Computed values

Sr4HfGe3O12 (space group P-1) | r2SCAN | E_f -2.76 eV atom⁻¹
SrCu2Al3 (space group P6/mmm) | r2SCAN (remark: without LO-TO splitting) | highest optical phonon frequency at Γ 371 cm-1
ordered TiTa0.5Nb1.5 (space group Cmmm) | PBEsol | cell volume per atom 17.1 Å³/atom
HfO2 (space group P42/nmc), +3% biaxial strain in the (110) plane | B1WC | computed energy band gap 6.00 eV; vs expt.: unstrained HfO2 (phase not stated): band gap = 5.65 eV (indirect)
ZrAlC2 (space group P4/mmm) | HSE06 | bulk modulus K 191 GPa
ordered Sr2SnSi0.5Ge1.5 (space group Cm) | PBEsol | longitudinal acoustic velocity (polycrystalline average) 3.989 km/s | isotropic aggregate VS 2.319 km/s | elastic-constant Debye temperature TD 255.4 K
Sr3V2O8 (space group R-3m) | PET-MAD-S 1.6 (machine-learned potential) | cell volume per atom 14.0 Å³/atom; vs expt.: volume = 14.10 Å³/atom (diffraction)
TiCdGa2 (space group P4/mmm) | PET-OMat-S (machine-learned potential) | cell volume per atom 17.3 Å³/atom
Ag2ScInBr6 (space group R3) | PBEsol (remark: doubtful) | electron effective mass 1.10 mₑ
Sb4AlN5 (space group I-4m2) | HSE06 | E_f 0.59 eV atom⁻¹
KNa2N9 (space group C2/m) | RPA@r2SCAN (remark: doubtful: it includes the strain energy of another functional's geometry) | ΔH_mix relative to KN3 (R-3m) and NaN3 (R-3m) 17.31 meV atom⁻¹
isokite (CaMgPO4F), +1.12% shear strain between [100] and [010] | revM11 | computed energy band gap 13.54 eV
Na2TeCl4I2 (space group I4/m) | PBEsol (remark: doubtful) | electron effective mass 0.11 mₑ
ScFe4Au (space group F-43m) | PBEsol | E_f -0.17 eV atom⁻¹
Ba2MgH6 (space group P-3m1), on the lattice of Sr2MgH6 | DSH | computed energy band gap 4.42 eV
MgGeN2 (space group P63/mmc), on the lattice of FeGeN2 | r2SCAN | density of electronic states g(E) within roughly 0.2 eV on either side of the Fermi level 0.582 states/eV per atom
Sr4IrRu (space group P4/mmm) | LAK | density of electronic states g(E) within roughly 0.4 eV on either side of the Fermi level 0.736 states/eV per atom
CaAu2SiSTe3 (space group Cm) | PBEsol | electron effective mass 0.10 mₑ
HfZrN2O (space group I4mm) | r2SCAN | E_f -2.47 eV atom⁻¹
galena (PbS) (space group Fm-3m) | r2SCAN0 | cell volume per atom 26.4 Å³/atom; vs expt.: volume = 25.91 Å³/atom (150 K, diffraction)
Li2AgSbS4 (space group I-42m) | PBEsol+D3(BJ) | computed energy band gap 1.39 eV
stannite Ag2ZnGeS4 | PBEsol | E_f -0.37 eV atom⁻¹; vs expt.: Ag2ZnGeS4 (phase not stated): formation enthalpy = -449.2 kJ/mol, or -0.582 eV/atom (298.15 K, from equilibrium with GeS, GeS2 and ZnS, extrapolated from about 500 K, EMF of galvanic cells)
AlB3N3Sb (space group R3m), on the lattice of AlB3N3As | r2SCAN | density of electronic states g(E) within roughly 0.2 eV on either side of the Fermi level 0.134 states/eV per atom
PtPd4Bi (space group C2/m) | r2SCAN | density of electronic states g(E) within roughly 0.4 eV on either side of the Fermi level 0.690 states/eV per atom